DFT results

[SG4] MgHg3Te4 (#215) (remark: without LO-TO splitting): highest zone-center phonon frequency = 243 cm-1
[PBEsol] GaAlP2 (#12) (remark: without LO-TO splitting): highest zone-center phonon frequency = 463 cm-1
[r2SCAN] Ba2CuAgCd2S5 (#8), (001) in-plane biaxial strain of +0.75% (remark: without LO-TO splitting): highest zone-center phonon frequency = 303 cm-1
[r2SCAN] AgAuAl2O4 (#187), +3% axial strain in the [0001] direction (remark: without LO-TO splitting): highest zone-center phonon frequency = 778 cm-1
[PBEsol] calcium peroxide (#63) (remark: without LO-TO splitting): highest zone-center phonon frequency = 897 cm-1
[HSE06] HfAuAl (#187) (remark: without LO-TO splitting): highest zone-center phonon frequency = 336 cm-1
[rVV10] copper metasilicate (#51), (001) in-plane biaxial strain of -0.5% (remark: not the ground state; without LO-TO splitting): highest zone-center phonon frequency = 1019 cm-1
[r2SCAN] Ca2MnO3 (#71) (remark: without LO-TO splitting): highest zone-center phonon frequency = 660 cm-1
[HSE06+D3] H2HgNCl (#51), +0.5% axial strain in the [010] direction (remark: without LO-TO splitting): highest zone-center phonon frequency = 3403 cm-1
[vdW-DF2] gallium antimonide, +2.25% shear, axes [110] and [001] (remark: without LO-TO splitting): highest zone-center phonon frequency = 186 cm-1; vs lab value: unstrained GaSb (zinc blende, F-43m): highest zone-centre phonon = 225.6 cm⁻¹ (Raman scattering)
[PET-OMat-S (machine-learned potential)] Ti4Co3Cu (Pmmm), +4.5% shear strain between [100] and [010] (remark: without LO-TO splitting): highest zone-center phonon frequency = 297 cm-1
[PET-OMat-S (machine-learned potential)] HgZn2Te3 (P3m1) (remark: without LO-TO splitting): highest zone-center phonon frequency = 174 cm-1